PdTa₅ (P4/mmm, No. 123) by DFT (PBEsol) (remark: without LO-TO splitting) => top zone-centre optical mode 175 1/cm
(100)-oriented Bi₂RbCsS₄ surface (C2, No. 5), 11.8 Å slab by DFT (r2SCAN) => VBM depth below vacuum 5.10 eV
TiVMo2N4 (P2/m) by PET-OMat-S (machine-learned potential) => volume 9.7 Å³/atom
Sc2Ge3S3Te3 (R3m), Mn substituting for Sc (3-fold site), 1 in 6 by rVV10 => N(E) within ~0.4 eV of EF 0.201 states/eV per atom, spin polarization P close to the Fermi level -17.75 %, total magnetization of the cell 4.995 Bohr magnetons, highest spin moment of any atom 4.186 Bohr magnetons
GaAlZnSiAs₄ (I4̄, No. 82) by DFT (r2SCAN) => formation energy -0.41 eV/atom
BiBa₄Se₂ (I4₁/amd, No. 141), point defect I_Se, 1/8 substitution by optB88-vdW => N(E) within ~0.4 eV of EF 0.704 states/eV per atom
TiBaF₆, (112̄0) surface slab, thickness ~7 Å, Br replacing the outermost F atoms by hybrid DFT (HSE06) => CBM depth below vacuum 4.79 eV
Sr₄Ba₂N₃H₃ (C2/m, No. 12) by hybrid DFT (HSE06) => formation energy -0.55 eV/atom
Sc₂K₂As₂O (I4/mmm, No. 139), point defect Va_As[0], 35-atom supercell, elemental reference states by DFT (PBEsol) => E_form 2.53 eV
BeNa₂GeSe₄ (I4̄, No. 82) by AM05 => formation energy -0.73 eV/atom
GaScMg (P31m, No. 157), point defect Va_Ga[0] (next to 6 Mg and 3 Sc), 27-atom supercell by DFT (r2SCAN) => average nearest-neighbor outward relaxation at the defect site -0.076 Å, largest displacement magnitude among host-lattice atoms 0.257 Å
Hf2Ni2Zn3 (C2/m), (001) surface, 11.6 Å film by TASK => WF 3.85 eV
(101̄1)-oriented CrInO₃ surface (R3̄, No. 148), 8.6 Å slab by HISS => highest spin moment of any atom 2.553 Bohr magnetons
pyrochlore Ta₂Cd₂O₇ by MACE-MPA-0+D3(BJ) (machine-learned potential) => volume 13.0 Å³/atom; vs measured: volume = 12.71 Å³/atom (diffraction)
Al₄PAsSb₂ (P3m1, No. 156) by DFT (r2SCAN) => formation energy -0.40 eV/atom
Al₅Ga₃P₇As (R3m, No. 160) by hybrid DFT (HSE06) => theoretical maximum bandgap in the neighbourhood of the Fermi energy 2.141 eV, theoretical gap between the highest occupied and lowest unoccupied levels 2.141 eV
(110)-oriented Ni₃V₂ surface (Cmcm, No. 63), 8.3 Å slab by DFT (r2SCAN) => WF 3.92 eV
(101̄0)-oriented TiTl₂LiCl₆ surface (P3̄m1, No. 164), 17.8 Å slab by DFT (r2SCAN) => surface energy per unit area 0.09 J m-2
ZrRhCuSi2 (I-4m2), (100) surface, 5.6 Å film by SG4 => WF 4.37 eV
AlTi₅ (Cmmm, No. 65) by OFR2 => N(E) within ~0.4 eV of EF 1.258 states/eV per atom
Sb₂S₂Te (R3m, No. 160) by vdW-DF3-opt2 => theoretical energy band gap 0.56 eV
SrMgSn (Pnma), (100) surface, 16.2 Å film by DFT (PBEsol) => surface energy per unit area 1.01 J m-2
MoWNbTa (P4mm, No. 99) by MACE-MPA-0 (machine-learned potential) => formation energy -0.12 eV/atom
Mg2Mo3O8 (P63mc), Ga substituting for Mo, 1 in 6 by r2SCAN+D3(BJ)-ATM (remark: doubtful: a label or description may not fit the structure that was computed) => theoretical gap between the highest occupied and lowest unoccupied levels 0.000 eV